Crystal; Symmetry; Case; Theory; Result; measured
orthorhombic CsRbO; Pnma, orthorhombic; -; r2SCAN; volume 29 Å3/atom; -
Pr2SiO4(CN2); P-1; -; r2SCAN; formation energy -2.6 eV per atom; -
orthorhombic ZrBi; Cmcm, orthorhombic; -; PBE; volume 26 Å3/atom; volume = 24.80 Å³/atom (293 K, diffraction)
KNbSe2; P63/mmc; gap: HSE06, wavelength: 589, thickness: 500; r2SCAN+rVV10; calculated EP at the smallest direct gap 2.37 eV; -